compound & symmetry & case & functional & calculated direct band gap [eV] & lab value \\
\hline
monoclinic Ga$_4$PAs$_3$ & Pm & at 1.5 GPa & HSE06@PBE & 1.567 & Ga4PAs3 (alloy, F-43m): band gap = 1.72 eV (film, photoluminescence) \\
SrCa2F6 & I4/mmm & +2% biaxial strain in the (001) plane & PBE0 & 9.623 & - \\
orthorhombic B$_5$N$_2$P$_3$ & Imm2 & - & HSE06@PBE & 1.568 & - \\
cubic BaZrO3 & Pm-3m & - & DFT (PBE) & 3.398 & smallest direct gap = 5.3 eV (cubic perovskite, Gamma-Gamma) \\